First-principles data

Calculations on pyrochlore Zr2Nd2O7 with HSE06+D3 (remark: without LO-TO splitting) yield an ω_max(Γ) of 780 cm^-1.
Calculations on rock-salt TiN (space group #225) with HSEsol (remark: without LO-TO splitting) yield an ω_max(Γ) of 568 cm^-1.
In experiments on AuAgTe4 (P2/c), the highest zone-centre phonon is 158 cm⁻¹ (300 K, polarized Raman). With RPBE, we obtain for AuAgTe4 (space group #13) (remark: without LO-TO splitting) an ω_max(Γ) of 160 cm^-1.
Experimentally, ZnGeP2 (I-42d) has a highest zone-centre phonon of 399 cm⁻¹ (optical phonon spectroscopy). Calculations on chalcopyrite-type ZnGeP2 with HSE06+D3 (remark: without LO-TO splitting) yield an ω_max(Γ) of 422 cm^-1.
Calculations on perovskite CuKF3 (space group #140) with PBE+D3 (remark: without LO-TO splitting) yield an ω_max(Γ) of 459 cm^-1.
Measurements on PbTe (Fm-3m) find a highest zone-centre phonon of 31.46 cm⁻¹ (rocksalt, 296 K, inelastic neutron scattering). Calculations on B1 PbTe with MS2 (remark: without LO-TO splitting) yield an ω_max(Γ) of 42 cm^-1.
With PBE+D3, we obtain for zircon-type ScPO4 (remark: without LO-TO splitting) an ω_max(Γ) of 1050 cm^-1.
Measurements on FeCuO2 (R-3m) find a highest zone-centre phonon of 692 cm⁻¹ (delafossite 3R rhombohedral, single crystal, 300 K, polarized micro-Raman). With r²SCAN+U, we obtain for 3R-FeCuO2 (remark: without LO-TO splitting) an ω_max(Γ) of 687 cm^-1.
Experimentally, KTaO3 (Pm-3m) has a highest zone-centre phonon of 543 cm⁻¹ (powder, 300 K, infrared reflectivity). With vdW-DF-cx, we obtain for KTaO3 (space group Pm-3m) (remark: without LO-TO splitting) an ω_max(Γ) of 532 cm^-1.
In the lab, GaAgS2 (I-42d) shows a highest zone-centre phonon of 368.3 cm⁻¹ (E(TO) mode). With revPBE, we obtain for chalcopyrite GaAgS2 (space group #122) (remark: without LO-TO splitting) an ω_max(Γ) of 324 cm^-1.
Experimentally, VLaO4 (P21/c) has a highest zone-centre phonon of 881 cm⁻¹ (monazite, infrared). With PBEsol, harmonic, on the crystal relaxed again in that, we obtain for monazite-type VLaO4 (remark: without LO-TO splitting) an ω_max(Γ) of 885 cm^-1.
Experiment gives Ge (Fd-3m) a highest zone-centre phonon of 300.7 cm⁻¹ (diamond, single crystal, 298 K, Raman scattering). With optB86b-vdW, we obtain for diamond-cubic Ge (remark: without LO-TO splitting) an ω_max(Γ) of 280 cm^-1.
Calculations on 1T-TiSe2 with revPBE+D3 (remark: without LO-TO splitting) yield an ω_max(Γ) of 328 cm^-1.
Experiment gives MgKF3 (Pm-3m) a highest zone-centre phonon of 457 cm⁻¹ (at room temperature, by far-infrared reflectivity, on a single crystal). Calculations on cubic perovskite MgKF3 with r²SCAN+D3 (remark: without LO-TO splitting) yield an ω_max(Γ) of 490 cm^-1.
When NbC (Fm-3m) is measured, the zone-centre TO phonon is 17 THz (zone-centre optical mode, TO and LO not distinguished). Calculations on B1 NbC with r²SCAN-L (remark: without LO-TO splitting) yield an ω_max(Γ) of 506 cm^-1.
With DFT (PBEsol), we obtain for Be (space group #194) (remark: without LO-TO splitting) an ω_max(Γ) of 698 cm^-1.
In experiments on MoPbO4 (I41/a), the highest zone-centre phonon is 866 cm⁻¹ (powder, Raman). Calculations on scheelite-type MoPbO4 with r²SCAN0 (remark: without LO-TO splitting) yield an ω_max(Γ) of 937 cm^-1.
When NaNO2 (Imm2) is measured, the highest zone-centre phonon is 1327 cm⁻¹ (powder, Raman). With r²SCAN+D3, we obtain for ferroelectric NaNO2 (remark: without LO-TO splitting) an ω_max(Γ) of 1370 cm^-1.
Measurements on Al2ZnO4 (Fd-3m) find a highest zone-centre phonon of 758 cm⁻¹ (single crystal, Raman). With revPBE+D3, we obtain for gahnite (Al2ZnO4) (remark: without LO-TO splitting) an ω_max(Γ) of 762 cm^-1.
When CuCl (F-43m) is measured, the highest zone-centre phonon is 173 cm⁻¹ (single crystal, 80 K, Raman). With RPBE, we obtain for zinc-blende CuCl (space group #216) (remark: without LO-TO splitting) an ω_max(Γ) of 98 cm^-1.
In experiments on SbSeI (Pnma), the highest zone-centre phonon is 207 cm⁻¹ (film, Raman). With vdW-DF3-opt2, we obtain for SbSeI (space group Pnma) (remark: without LO-TO splitting) an ω_max(Γ) of 202 cm^-1.
In the lab, Fe12BaO19 (M-type hexaferrite (magnetoplumbite), P63/mmc) shows a highest zone-centre phonon of 720 cm⁻¹ (film, Raman scattering). Calculations on magnetoplumbite-type Fe12BaO19 with r²SCAN+D3 (remark: D3 may have made this false; without LO-TO splitting) yield an ω_max(Γ) of 694 cm^-1.
Experimentally, AlTa4C3 (P63/mmc) has a highest zone-centre phonon of 685 cm⁻¹ (α, highest Raman-active mode, E1g, Raman spectroscopy). Calculations on AlTa4C3 MAX phase with r²SCANh (remark: without LO-TO splitting) yield an ω_max(Γ) of 691 cm^-1.
With HSEsol, we obtain for orthorhombic FeYO3 (remark: without LO-TO splitting) an ω_max(Γ) of 682 cm^-1.